crystal, space group, case, method, remark, result, measured
wurtzite ZnTe, -, "(11-20) plane strained biaxially by +3%, remaining dimensions unchanged", MACE-MPA-0 (machine-learned potential), without LO-TO splitting, highest Γ-point phonon frequency 151 1/cm, "unstrained ZnTe (zinc blende, F-43m): highest zone-centre phonon 177 cm⁻¹ (single crystal, 300 K, off-resonance Raman)"
rhombohedral CaMgPH, R-3m, "biaxial ε∥ = +1%, (11-20) plane", HSE06, -, c 29.45 Å; density ρ 2.126 g/cm³; mean nearest-neighbor separation 2.270 Å; minimum first-shell distance around P 2.519 Å; maximum first-shell bond length around phosphorus 2.528 Å; ε⊥ (normal to the (11-20) plane) -0.543 %, -
monoclinic Cd2Si2AsP3, C2, keeping the Cd2Ge2AsP3 lattice, DD-r²SCANH, -, theoretical minimum direct band gap 2.123 eV, -
rhombohedral GeBiSe3, R-3, keeping the SiBiSe3 lattice, r²SCAN+D3(BJ), without LO-TO splitting, highest Γ-point phonon frequency 321 1/cm, -
orthorhombic B2NAs, Pmn2_1, -, HSE06, -, theoretical band-gap energy 0.63 eV, -
3R-CuGaO2, -, at 2.5 gigapascals, HSE06, -, theoretical minimum direct band gap 3.912 eV, "CuGaO2 (Pna21): optical gap 1.47 eV (at an unstated temperature, by diffuse reflectance, on a powder)"
trigonal indium bismuth telluride In2Bi2Te5, P-3m1, -, vdW-DF-C09, -, formation enthalpy -0.26 eV/atom, -
monoclinic strontium gallium oxide SrGa4O7, C2/c, uniaxially strained by +0.8% along [001], MACE-MPA-0+D3(BJ) (machine-learned potential), -, V/N 14.6 A^3/atom, unstrained SrGa4O7 (C2/c): volume 14.11 Å³/atom (diffraction)
Hf2Si, P63/mmc, -, PBEsol, -, N(E) within ~0.2 eV of EF 0.446 states/eV per atom; direction-averaged Drude plasma frequency 2.624 eV; intraband plasma frequency ωp (E ∥ ab) 2.166 eV; direction-averaged ρλ 30.73 10⁻¹⁶ Ω m²; resistivity–mean free path product in the basal plane 42.88 10⁻¹⁶ Ω m²; ρ0 × λ (∥ c) 19.61 10⁻¹⁶ Ω m², -
Cd3ZnO4, P-43m, -1% biaxial strain in the (110) plane, PBEsol, -, V/N 14.8 A^3/atom, -
MgCu2SnSe3Te, Cm, -, r2SCAN, -, lowest zone-center optical phonon frequency (negative if imaginary) 54.49 1/cm, -
triclinic zinc mercury tungsten oxide Zn3HgW2O8, P1, uniaxially strained by -2.4% along [001], PBEsol, -, static dielectric constant κ 21.3, -
tetragonal potassium indium hydride K2InH5, P4/mmm, -, PBEsol, -, Debye temperature ΘD from the average sound velocity 266.5 K, -
tetragonal La2CaAl intermetallic, P4/mmm, -, MACE-MPA-0 (machine-learned potential), -, bulk modulus 29 GPa, -
tetragonal Hf4Nb4NiPd3 intermetallic, I4mm, -, WC, -, theoretical band-gap energy 0.00 eV, -
tetragonal sodium lithium indium selenide NaLiIn2Se4, I-4, keeping the NaLiGa2Se4 lattice, PBEsol, -, lowest zone-center optical phonon frequency (negative if imaginary) 35.40 1/cm; average high-frequency dielectric constant 5.938; orientationally averaged refractive index in the long-wavelength limit 2.437; optical anisotropy Δn (ne − no) -0.001, -
CaF2-type NiSi2, -, "biaxial ε∥ = +2.25%, (110) plane", HSE06, -, V/N 13.3 A^3/atom, unstrained NiSi2 (Fm-3m): volume 13.17 Å³/atom (diffraction)
rhombohedral lithium hydride LiH, R3m, "biaxial ε∥ = -1.5%, (0001) plane", r²SCAN+D4, -, V/N 7.8 A^3/atom, unstrained LiH (Fm-3m): volume 8.45 Å³/atom (diffraction)
B19 TiAu, Pmma, "biaxial ε∥ = +1.5%, (001) plane", HSE06, -, magnetization M 0.66 μ_B/atom, -
monoclinic CaOCl, C2/m, -, PBEsol+D3, -, Hill shear modulus 16.95 GPa; Young's modulus (Voigt–Reuss–Hill average) 43.98 GPa; ν (Hill average) 0.297, -
orthorhombic rubidium potassium palladium bromide RbKPdBr4, Pmmm, -, r2SCAN, -, theoretical band-gap energy 1.50 eV, -
monoclinic barium yttrium zirconium oxide Ba2YZrO6, C2/m, -, MACE-MPA-0 (machine-learned potential), -, V/N 16.4 A^3/atom, -
orthorhombic K4SiGeAs4, I222, -, rev-vdW-DF2, -, V/N 30.5 A^3/atom, -
ZrCu2Sn, P63/mmc, -, PBEsol, -, intrinsic resistivity at 300 K 31.3 μΩ cm, -
monoclinic yttrium tungsten nitride YWN3, P2_1/m, -, HSE06, -, theoretical minimum direct band gap 2.337 eV, -
orthorhombic Mg2Sn2SSe3, Pmm2, -, r2SCAN, -, CBM effective mass 0.26 mₑ, -
cubic barium gallium hydride BaGaH5, F-43m, -, MS2, -, theoretical band-gap energy 3.08 eV, -
rhombohedral ordered Cd0.75Hg0.25Te, R3m, "uniaxial [1-100] strain of +2.25%, laterally clamped", GW (G0W0 from HSE06), -, theoretical minimum direct band gap 0.929 eV, "Cd0.75Hg0.25Te (alloy, F-43m): optical gap 1.15 eV (film, electrodeposited as x = 0.72, annealed at 300 C with Hg loss, optical absorption)"
LiClF4, I-4, -, r²SCAN+D3(BJ)-ATM, -, V/N 14.0 A^3/atom, -
Zn4O3S, I-42m, at 12 GPa, PBEsol, -, V/N 12.3 A^3/atom, -
tetragonal hafnium nickel silicide HfNi2Si2, I4/mmm, -, PBEsol, -, bulk modulus 190 GPa, -
AgSc2AsSe2, I-4m2, +2% uniaxial strain along [100], PBEsol, -, lowest zone-center optical phonon frequency (negative if imaginary) 19.82 1/cm; average high-frequency dielectric constant 8.125; orientationally averaged refractive index in the long-wavelength limit 2.850, -